Calculated properties

In₃S₄ in Fd3̄m, compare: mixture
functional: PBEsol
V_PBEsol: 23.71 A^3/atom
E_form at the PBEsol level: -0.525 eV/atom
experimental value: volume = 22.02 Å³/atom (diffraction)

alpha-zirconium monosilicide
functional: r²SCAN
formation energy per atom: -0.98 eV/atom
experimental value: formation enthalpy = -37 kcal/mol (FeB type, 298 K)

Sc₄ZrAu₅ in P4/m
functional: r²SCAN
remark: with spin-orbit coupling
energy above the convex hull of competing phases: 37 meV per atom

Hf₃Ti in P6₃/mmc
functional: r²SCAN
calculated density: 11.47 g/cm³
energy above the convex hull of competing phases: 32 meV per atom
energy of cohesion: 5.92 eV/atom
DOS(EF): 0.71 per eV per atom

TbReCo in Cmcm
functional: r²SCAN
absolute ratio of negative- to positive-Grüneisen mode contributions to thermal expansion at room temperature, calculated with r²SCAN: 0.00 %
mean linear thermal expansion coefficient at room temperature within the full quasi-harmonic approximation (r2SCAN): 8.2 ×10⁻⁶ K⁻¹
thermal stress coefficient on Si (CTE from r2SCAN): 1.06 MPa/K

Ta5W4B2 in Cmmm
functional: r²SCAN
formation energy per atom: -0.38 eV/atom

PtSn3Se4S4 in P-3m1
functional: HSE06
calculated lowest direct bandgap: 1.53 eV

GaN₃ in P4̄3m
functional: r2SCAN with independent particles and HSE06's gap, at 589 nm
refractive-index anisotropy Δn at 589 nm (when below the direct energy gap): 0.000
index of refraction at λ = 589 nm (if hν is below the direct bandgap): 1.32

PaCoGe in Pnma
functional: phonons at Γ and the response to a field (r2SCAN)
εs (AMSET input): 62.7
effective polar optical phonon energy: 22 meV

Hg₃Zn₅Se₈ in Pm
functional: r²SCAN
formation energy per atom: -0.61 eV/atom

RbBaInMoO₆ in F4̄3m
functional: r2SCANh
volume: 13.7 A^3/atom

Al₅Pb₂Te₂ in P4/m
functional: r²SCAN
width of the hyperbolic energy window: 0.00 eV
chroma C*: 4
CIE 1976 lightness (L*): 87
CIELAB red–green component: 0.00
b*: -4
smallest principal value of ħω_p: 2.86 eV

Mg₂Sb₂Te₅ in P3̄m1, temperature: 900, bands: hse06, carriers: holes, doping: 19
functional: phonons at Γ and the response to a field (r2SCAN)
εs (AMSET input): 57.7
effective polar optical phonon energy: 21 meV

monazite-type calcium sulphate in P2₁/c
functional: r2SCAN+rVV10
shear modulus μ: 41 GPa
Young's modulus E: 106 GPa
experimental value: CaSO4 (anhydrite, Cmcm): shear modulus = 34 GPa, Young's modulus = 87 GPa

ZnInGaSnO₆ in R3
functional: HSE06
calculated electronic band gap: 3.29 eV

Mg₄Zr₁₅O₃₄ (101̄) surface in P1̄
functional: r²SCAN
surface formation energy: 1.25 J/m²

manganese gallium oxide in Fd3̄m
functional: r2SCAN+U
formation energy per atom: -2.17 eV/atom

shandite Co₃InSnS₂, temperature: 300
functional: Boltzmann equation in PET-MAD, on a structure that the potential relaxed and DFT didn't
coherence (tunnelling) conductivity normalised to total κL at room temperature (BTE, MLIP force constants): 3.72 %
four-phonon scattering fraction for heat-carrying phonons at room temperature (BTE, MLIP): 13.3 %
phonon mean free path at which the normalized cumulative κL reaches 0.5 (BTE with an MLFF, T = 300 K): 10.3 nm
lattice thermal conductivity κa at room temperature (Boltzmann transport, ML potential): 4.51 W/(m K)
BTE-calculated LTC along the b axis at room temperature using a machine-learning force field (MLFF): 4.51 W/(m K)
phonon thermal conductivity along the c axis at room temperature from the BTE with an ML potential: 2.66 W/(m K)

alpha-SnSe in Pnma, carriers: electrons
functional: HSE06 with spin-orbit coupling where it matters, over all directions
conduction-band effective mass: 0.15 m₀

LiCuO₂ in C2/m
functional: r²SCAN
bulk modulus K: 92 GPa

Rb₇Na₃Er₄(IO₃)F₂₁ in R3m
functional: r2SCAN+rVV10
formation energy per atom: -3.38 eV/atom

TiTa₁₀Nb₃C₇ in P3m1
functional: r²SCAN
calculated density: 12.76 g/cm³
energy above the convex hull of competing phases: 24 meV per atom
energy of cohesion: 8.13 eV/atom
DOS(EF): 0.27 per eV per atom

zinc orthogermanate in R3̄, temperature: 300
functional: Boltzmann equation in PET-MAD, on a structure that the potential relaxed and DFT didn't
coherence (tunnelling) conductivity normalised to total κL at room temperature (BTE, MLIP force constants): 10.91 %
four-phonon scattering fraction for heat-carrying phonons at room temperature (BTE, MLIP): 8.7 %
phonon mean free path at which the normalized cumulative κL reaches 0.5 (BTE with an MLFF, T = 300 K): 48.9 nm
lattice thermal conductivity κa at room temperature (Boltzmann transport, ML potential): 3.87 W/(m K)
BTE-calculated LTC along the b axis at room temperature using a machine-learning force field (MLFF): 3.87 W/(m K)
phonon thermal conductivity along the c axis at room temperature from the BTE with an ML potential: 6.97 W/(m K)

HfZrN₂ in P4/mmm
functional: r²SCAN
magnetization M: 0.00 μB per atom